First-principles data

formula	space group	case	functional	remark	result	experiment
Sb2Se3	Pnma	-	PBE+D3(BJ)	-	lattice constant a 11.68 Å; lattice constant b 3.990 Å; lattice constant c 11.31 Å; density 6.056 g/cm³; mean distance to the nearest neighbour 2.692 Å; shortest distance from Sb to its first shell of neighbours 2.641 Å	a = 11.68 Å (300 K, on the paper's own axes), density 5.8 g/cm³ (orthorhombic)
Si5C3Ge2	Imm2	[001] axis strained uniaxially by +1%	PET-MAD-S 1.6 (machine-learned potential)	-	volume 13.7 Å³/atom	-
B6N5As	P-62m	-	DFT-LDA	-	volume 10.0 Å³/atom	-
rutile SnO2	-	-	DFT (PBEsol)	-	calculated smallest direct gap 1.006 eV	band gap 3.6 eV (300 K, optical)
PbSrAsI	Pmm2	-	rev-vdW-DF2	-	energy of formation -0.77 eV/atom	-
Al3In5N4P4	P3m1	-	DFT-LDA	doubtful: it includes the strain energy of another functional's geometry	energy of formation -0.27 eV/atom	-
wurtzite GaAs	-	-	r2SCAN meta-GGA	-	bulk modulus 72 GPa	GaAs (cubic, F-43m): bulk modulus 75 GPa
MnNa4SiF12	R-3m	-	DFT-LDA	doubtful	hole mass (harmonic mean over directions) 7.169 m_e	-
Ga4PAs3	Amm2	-3% biaxial strain in the (001) plane	DFT-LDA	-	hole mass (harmonic mean over directions) 0.107 m_e	-
elpasolite AlLiNa2H6	-	+2% [110] uniaxial strain, lateral dimensions fixed	DFT (PBEsol)	doubtful	mean electron mass 0.53 m_e	-
zincblende GeC	F-43m	[111] axis strained uniaxially by +1.2%	DFT (PBE)	-	energy relative to the unstrained cell 2.171 meV/atom; uniaxial stress, positive in tension 4.754 GPa	-
Co2NiSi6	I4/mmm	-	DFT (PBE)	-	density of states within about 0.2 eV of the Fermi level 0.255 states/eV per atom	-
Co3Mn2O8	Cmce	-	PBE+U	-	net moment 0.54 μB/atom	-
Mn3WP2As2	Pm	-	r2SCAN meta-GGA	-	net moment 0.84 μB/atom	-
Sn3S5Se	P3m1	-0.75% biaxial strain in the (0001) plane	PBE0@PBE	-	calculated band gap 2.12 eV	-
Ni2Pt3Fe	P2/m	-	PET-OMat-S (machine-learned potential)	without LO-TO splitting	top optical phonon 268 cm-1	-
LuYO3	P3m1	P3m1 configuration, 17% heteroatomic pairs	DFT (PBE)	-	energy of formation -3.49 eV/atom	-
Sc4Y3N7	Cm	-	HSE06 hybrid DFT	-	calculated smallest direct gap 1.677 eV	-
GaAlIn6S8	Amm2	(010) plane strained biaxially by +1.2%	r2SCAN meta-GGA	-	lattice constant a 11.36 Å; lattice constant b 11.55 Å; lattice constant c 6.365 Å; density 4.145 g/cm³; mean distance to the nearest neighbour 2.477 Å; shortest distance from Ga to its first shell of neighbours 2.288 Å	-
sidorenkite (MnNa3CPO7)	-	[010] axis strained uniaxially by -0.8%	mBJ	-	net moment 0.38 μB/atom	-
SnPb5S4Se2	P1	(001) plane strained biaxially by -0.5%	DFT (PBEsol)	doubtful: the k-mesh, or the interpolation on it, may be too coarse	shortest distance from Se to its first shell of neighbours 2.975 Å; longest distance from Se to its first shell of neighbours 3.021 Å	-
Fe4Cr4V4Er	I4/mmm	-	DFT (PBE)	-	lattice constant a 8.377 Å; lattice constant c 4.834 Å	-
Al3FeLu2	R-3m	-	DFT (PBE)	-	net moment 0.32 μB/atom	-
BiSbTe3	Immm	-	DFT (PBEsol)	-	energy of formation -0.04 eV/atom	-